{"formula": "hafnium tungsten nitride (HfW2N)", "sg": "#65", "xc": "r2SCAN-L", "volume [Å^3/atom]": 14.7}
{"formula": "ilmenite-type sodium manganese trichloride", "case": "+1.5% equibiaxial strain in (11-20)", "xc": "HSE06", "volume [Å^3/atom]": 24.2, "observed": "unstrained NaMnCl3 (R-3): volume = 23.36 Å³/atom (diffraction)"}
{"formula": "MgBeCd4Se2Te4", "sg": "#5", "case": "under uniaxial strain of -1% in the [010] direction", "xc": "PET-MAD-S 1.6 (machine-learned potential)", "volume [Å^3/atom]": 30.2}
{"formula": "Cd2Sn2AsSb3", "sg": "#5", "case": "under uniaxial strain of -1.5% in the [100] direction", "xc": "HSE06", "volume [Å^3/atom]": 32.8}
{"formula": "W-Ni-Mg-Zn compound WNi3MgZn", "sg": "#139", "xc": "MACE-MPA-0 (machine-learned potential)", "volume [Å^3/atom]": 13.1}
{"formula": "nickel(II) telluride (NiTe)", "sg": "#166", "xc": "LDA", "volume [Å^3/atom]": 19.9, "observed": "NiTe (P63/mmc): volume = 18.15 Å³/atom (diffraction)"}
{"formula": "Sr5MgN2Sb2", "sg": "#139", "xc": "LDA", "volume [Å^3/atom]": 24.2}
{"formula": "Ca-La-Cu compound CaLa2Cu", "sg": "#123", "xc": "mBEEF", "volume [Å^3/atom]": 32.8}
{"formula": "Xe", "sg": "P63/mmc", "xc": "LDA", "volume [Å^3/atom]": 50.0}
{"formula": "TiMoCN", "sg": "P-3m1", "xc": "r2SCAN-L", "volume [Å^3/atom]": 10.2}
{"formula": "Ta-W-Cu compound Ta3W2Cu", "sg": "#123", "xc": "SOGGA11", "volume [Å^3/atom]": 16.9}
{"formula": "SnHg5Se5Te", "sg": "#156", "xc": "PBEsol", "volume [Å^3/atom]": 24.0}
{"formula": "rock salt gallium(II) telluride", "xc": "PBEsol", "volume [Å^3/atom]": 24.5, "observed": "GaTe (C2/m): volume = 29.94 Å³/atom (diffraction)"}
{"formula": "Ir-Ag-Cu-Al compound IrAg2CuAl4", "sg": "#156", "case": "under uniaxial strain of -0.8% in the [11-20] direction", "xc": "HSE06", "volume [Å^3/atom]": 15.8}
{"formula": "Ti3RuCN3", "sg": "#99", "xc": "PET-MAD-S 1.6 (machine-learned potential)", "volume [Å^3/atom]": 9.7}
{"formula": "TiIrPdCu", "sg": "F-43m", "xc": "r2SCAN+SOC", "volume [Å^3/atom]": 14.0}
{"formula": "SbN2Se2", "sg": "#12", "xc": "HSE06+D3(BJ)", "volume [Å^3/atom]": 24.5}
{"formula": "RuPb2", "sg": "I4/mcm", "xc": "rev-vdW-DF2", "volume [Å^3/atom]": 21.9}
{"formula": "B2 ruthenium aluminide", "sg": "#221", "case": "under uniaxial strain of -3.6% in the [001] direction", "xc": "r2SCAN+SOC", "volume [Å^3/atom]": 13.1, "observed": "unstrained RuAl (Pm-3m): volume = 13.39 Å³/atom (diffraction)"}
{"formula": "WRuIrCo", "sg": "Pmmm", "xc": "mBEEF", "volume [Å^3/atom]": 13.0}
{"formula": "aluminum tungsten oxide (Al2WO6)", "sg": "#162", "case": "-2.4% equibiaxial strain in (0001)", "xc": "r2SCAN", "volume [Å^3/atom]": 9.0}
{"formula": "LuTi2Ga4", "sg": "I4/mmm", "case": "+3.6% uniaxial strain along [001]", "xc": "HSE12+SOC", "volume [Å^3/atom]": 17.6}
{"formula": "InGa2P2Sb", "sg": "#44", "xc": "PET-OMAD-S (machine-learned potential)", "volume [Å^3/atom]": 24.4}
{"formula": "WMo3Se8", "sg": "P-6m2", "xc": "vdW-DF-cx", "volume [Å^3/atom]": 20.1}